Calculated properties

Within PBE+D3(BJ), CdI2-type MgBr2 (space group P-3m1) (+1% biaxial strain parallel to (0001), zero out-of-plane strain) is found to have a lowest optical phonon at the zone centre (negative if imaginary) of 93.22 cm⁻¹, a mean electronic relative permittivity of 3.392, a long-wavelength refractive index (mean over directions) of 1.842 and a birefringence (extraordinary less ordinary index) of -0.099. Within PBE, cubic PbTiO3 (space group Pm-3m) (optimized from Pm-3m input geometry) is found to have a computed band gap of 1.64 eV. tetragonal rutile SnO2 (+1.5% uniaxial deformation along [001]) was studied in PBEsol, where its lowest optical phonon at the zone centre (negative if imaginary) equals 107.3 cm⁻¹. Measurements on Ge (Fd-3m) find a volume of 22.64 Å³/atom (298 K, diffraction). Within PBE, diamond-cubic Ge (space group Fd-3m) is found to have a volume of 24.2 Å³ per atom. Ge2As2Te5 (space group P-3m1) (+2% (0001) biaxial strain) was studied in rev-vdW-DF2, where its strain normal to the (0001) plane equals -2.208 %. ordered Si2.5Ge0.5P4 (space group Pm) (+3% (010) biaxial strain) was studied in PBE, where its density of states within about 0.4 eV of the Fermi level equals 0.175 states/eV per atom, its energy relative to the unstrained cell equals 14.78 meV/atom and its mean in-plane stress, positive in tension equals 3.546 GPa. perovskite BaSnO3 (+1% strain along [001], no Poisson relaxation) was studied in r²SCAN (remark: doubtful), where its hole mass (harmonic mean over directions) equals 1.040 m_e. ordered HgS0.5Te0.5 (space group P3m1) was studied in PBE+D3(BJ), where its lowest optical phonon at the zone centre (negative if imaginary) equals 10.44 cm⁻¹. Within PBE, Ru2GaP (space group P21) is found to have a density of 8.995 g/cm³, a mean distance to the nearest neighbour of 2.357 Å, a lattice constant a of 4.780 Å, a lattice constant b of 4.825 Å, a lattice constant c of 4.864 Å and a β of the conventional cell of 94.57 °. TaW (space group Cmmm) (-3.6% biaxial strain in the (100) plane, other dimensions held) was studied in PBEsol (remark: without LO-TO splitting), where its top optical phonon equals 236 cm⁻¹. ZrPtSi (space group Pnma) (+2.25% biaxial strain parallel to (001), zero out-of-plane strain) was studied in PET-OMAD-S (machine-learned potential), where its energy relative to the unstrained cell equals 19.42 meV/atom and its mean in-plane stress, positive in tension equals 8.155 GPa. Hf3Al3C5 (space group P63/mmc) was studied in BLYP, where its density of states within about 0.4 eV of the Fermi level equals 0.082 states/eV per atom. Within PET-OMat-S (machine-learned potential), zincblende Si0.5Ge0.5 is found to have a shear modulus (Hill average) of 53.24 GPa, a Young's modulus (Hill average) of 128.3 GPa, an energy relative to the Pmma structure of 7.01 meV/atom, a Poisson's ratio (Hill average) of 0.205, a Vickers hardness (empirical estimate) of 8.039 GPa and a longitudinal speed of sound in a polycrystal of 6.135 km/s. Within vdW-DF-C09, Mo2VReS8 (space group P-6m2) is found to have a net moment of 0.06 μB per atom. Mg2SnSiN4 (space group I-4) (-2% (001) biaxial strain) was studied in PBEsol, where its computed band gap equals 2.19 eV. Measurements on La2PdO4 (I4/mmm) find a volume of 14.82 Å³/atom (diffraction). T′-La2PdO4 (space group I4/mmm) was studied in PET-OMat-S (machine-learned potential), where its volume equals 15.1 Å³ per atom.